First-principles data

According to DFT-LDA, TaNb5N6 [P-62m, No. 189] (-1.6% biaxial strain in the (0001) plane) has a volume of 10.2 Å³/atom.
At the GGA-PBEsol level, aluminium niobate [P-421m, No. 113] shows a volume of 10.5 Å³/atom.
At the GGA-PBE level, DyCr2BAs [Cmcm] shows a volume of 14.9 Å³/atom.
As measured, Rh2P (Fm-3m) has a volume of 13.85 Å³/atom (diffraction). According to GGA-PBE, antifluorite dirhodium phosphide has a volume of 14.2 Å³/atom.
According to PBE+D3(BJ), Bi3As3Te4Se2 [P3m1, No. 156] has a volume of 27.8 Å³/atom.
At the PET-MAD-S 1.6 (machine-learned potential) level, In4NPAs2 [R3m, No. 160] shows a volume of 24.2 Å³/atom.
At the PET-OMat-S (machine-learned potential) level, AlVC2 [P3m1, No. 156] (+2% uniaxial strain along [0001]) shows a volume of 10.9 Å³/atom.
In experiments on GaN (P63mc), the volume is 11.52 Å³/atom (diffraction). According to GGA-PBE, β-gallium(III) nitride has a volume of 11.9 Å³/atom.
According to MACE-MPA-0 (machine-learned potential), AlAg3 [Pm-3m, No. 221] has a volume of 17.2 Å³/atom.
According to PET-OMat-S (machine-learned potential), ordered Ga0.75Al0.25As0.25P0.5Sb0.25 [Pm, No. 6] has a volume of 23.6 Å³/atom.
In experiments on unstrained HgIn (R-3m), the volume is 24.25 Å³/atom (diffraction). According to r2SCAN+SOC, HgIn [R-3m, No. 166] (-1.2% biaxial strain in the (0001) plane) has a volume of 24.9 Å³/atom.
As measured, BaTiO3 (P4mm) has a volume of 12.81 Å³/atom (298 K, diffraction). According to GGA-PBE, tetragonal BaTiO3 [P4mm] has a volume of 13.4 Å³/atom.